Simulation summary

crystal & symmetry & case & expt. & theory & remark & result \\
\hline
Cs3NaAuI2Cl & Pm & - & - & DD-r2SCANH & - & theoretical bandgap 5.27 eV \\
A15 Mo3Sn & Pm-3n & -1% biaxial strain in the (001) plane & - & PBEsol & without LO-TO splitting & maximum zone-center phonon frequency (no LO-TO splitting) 255 cm^-1 \\
ScInN2 & Pmmn & - & - & TPSS & - & atomic volume 12.2 Å³ per atom \\
FeAl & Imma & +3% biaxial strain in the (001) plane, other dimensions held & unstrained FeAl (Pm-3m): ordered moment = 0 μB (for Fe) & PBEsol & - & electronic density of states near the Fermi level (within about 0.2 eV) 0.757 states/eV per atom; mean magnitude of the group velocity on the Fermi surface 3.130 10⁵ m/s; spin polarization P close to the Fermi level -42.40 %; highest spin magnetic moment among all atomic sites 1.999 μB; energy relative to the unstrained structure 21.42 meV atom⁻¹; average in-plane stress (tensile positive) 8.737 GPa \\
BaMgB2O5 & C2 & - & - & HSE06 & - & atomic volume 13.3 Å³ per atom \\
BaAlCuAs2 & I-4m2 & - & - & WC & - & electronic density of states near the Fermi level (within about 0.2 eV) 0.123 states/eV per atom \\
β-NaFeO2-type MgSiN2 & - & (100) plane strained biaxially by +0.75% & unstrained MgSiN2 (Pna21): band gap = 5.6 eV (X-ray emission and absorption) & PBEsol & - & theoretical bandgap 3.96 eV \\
SrAl2O4 & C2 & (010) plane strained biaxially by +0.75% & unstrained SrAl2O4 (P21): optical gap = 6.5 eV (onset of fundamental absorption in VUV spectra) & r2SCAN+D4 & - & theoretical min. direct gap 4.978 eV \\